Calculated properties

| compound | space group | case | experiment | method | remark | result |
|---|---|---|---|---|---|---|
| ordered ZnSe0.75Te0.25 | Pmm2 | +5.4% shear deformation between [100] and [001] | - | rVV10 | - | energy relative to the unstrained cell 3.184 meV/atom; shear stress 0.773 GPa |
| TiVGe | P-62m | - | - | DFT (LDA) | doubtful: it includes the strain energy of another functional's geometry | energy of formation -0.50 eV per atom |
| Ta2SiGe | Amm2 | - | - | DFT-PBEsol | - | lowest optical phonon at the zone centre (negative if imaginary) 108.7 cm⁻¹ |
| InHI | Immm | - | - | DFT (LDA) | - | computed band gap 0.98 eV |
| LiCuP2 | C2/m | constrained to the LiAuP2 lattice | - | hybrid DFT (HSE06) | - | mean distance to the nearest neighbour 2.355 Å; mean distance from the Cu site to its 2 nearest neighbours 2.288 Å |
| ordered AlAs0.8Sb0.2 | I-4m2 | under uniaxial strain of -1% in the [001] direction | - | PET-OMat-S+D3(BJ) (machine-learned potential) | - | mean lattice thermal conductivity at 300 K 31.76 W/(m K); lattice thermal conductivity across the c axis at 300 K 38.03 W/(m K); mean lattice thermal conductivity at 300 K with a single isotope of each element 31.96 W/(m K) |
| Nb2Mo3 | R-3m | at 6 GPa | - | DFT (r2SCAN) | - | volume 16.1 Å³ per atom |
| Nb5Ge | Cmmm | - | - | PET-OMat-S (machine-learned potential) | - | lowest optical phonon at the zone centre (negative if imaginary) 91.60 cm⁻¹ |
| BP | P42/mnm | - | BP (F-43m): volume 11.68 Å³/atom (diffraction) | DFT (r2SCAN) | - | volume 12.3 Å³ per atom |
| CoAuSn4 | P4/mmm | - | - | hybrid DFT (HSE06) | - | volume 22.0 Å³ per atom |
| LuPt | Cmcm | - | - | DFT (r2SCAN) | without LO-TO splitting | top optical phonon 136 cm⁻¹ |
| TaH (tantalum monohydride) | Cccm | - | - | DFT (LDA) | - | volume 9.8 Å³ per atom |